At the r²SCAN level, Ta2CrMn in P4/mmm, No. 123 shows a volume of 14.4 Å³/atom.

At the r²SCAN level, Ag4Zn2InGa in Cmmm (+1.5% uniaxial strain along [001]) shows a volume of 17.1 Å³/atom.

According to MACE-MPA-0 (machine-learned potential), In2GeTe4 in C2/m, No. 12 has a volume of 30.9 Å³/atom.

At the PET-OMat-S+D3(BJ) (machine-learned potential) level, skippenite (Bi2Se2Te) in R-3m, No. 166 (-1.5% biaxial strain parallel to (0001)) shows a volume of 29.8 Å³/atom. In experiments on unstrained Bi2Se2Te (R-3m), the volume is 29.43 Å³/atom (diffraction).

According to PET-OMAD-S (machine-learned potential), Ca3ZnN2O in P4/mmm, No. 123 has a volume of 15.0 Å³/atom.

According to PBEsol, antiperovskite La3InO in Pm-3m, No. 221 (+1.5% [110] uniaxial strain) has a volume of 25.3 Å³/atom.

At the MS2 level, InAl2As2P in P3m1, No. 156 shows a volume of 23.7 Å³/atom.

At the r²SCAN level, B19 MoIr (-1% biaxial strain parallel to (001)) shows a volume of 14.5 Å³/atom. In experiments on unstrained MoIr (Pmma), the volume is 14.64 Å³/atom (diffraction).

At the LDA level, KTlH2Cl4 in I422, No. 97 shows a volume of 21.6 Å³/atom.

At the r2SCAN+D4 level, HgNO2 in P21/c (at 3 GPa) shows a volume of 14.0 Å³/atom.

According to r²SCAN, CuGaI4 in I-4 (at 1 GPa) has a volume of 34.8 Å³/atom. As measured, CuGaI4 (I-4) at ambient pressure has a volume of 35.91 Å³/atom (diffraction).

At the PET-MAD-S 1.6 (machine-learned potential) level, Zn2Sn2Bi2PAs in P1 shows a volume of 28.8 Å³/atom.